Computed values

formula, space group, system, method, remark, result, expt.
HfGeSi2O8, P3, "under biaxial strain of +1.6% in the (0001) plane, other dimensions fixed", DFT-r2SCAN, -, E(ε) − E(0) 0.769 meV atom⁻¹; direction-averaged in-plane stress σ_ip (positive for tension) 0.720 GPa, -
TaSe2, R-3m, -, r2SCAN+D3(BJ), -, volume per atom 22.4 Å³ per atom, TaSe2 (P63/mmc): volume = 21.58 Å³/atom (diffraction)
GaNbO4, P1, -, SOGGA, doubtful: it includes the strain energy of another functional's geometry, enthalpy of formation -2.33 eV/atom, -
ordered Mg0.5Zn0.5PbTe2, R3m, -, DFT-HSE06, -, computed E_g (direct) 1.090 eV, -
Sc2CuC2, C2/m, -2% uniaxial strain along [001], DFT-PBEsol, -, volume per atom 13.2 Å³ per atom, -
ordered Mg0.6Cd0.4S, R3m, -, r2SCAN+rVV10, -, directionally averaged hole effective mass (harmonic mean) 0.840 mₑ, -
AsAt3, R-3, -, DD-r2SCANH, -, computed E_g (direct) 2.122 eV, -
LaCu2Ga2, P4/nmm, -, PET-OMat-S (machine-learned potential), -, volume per atom 18.6 Å³ per atom, -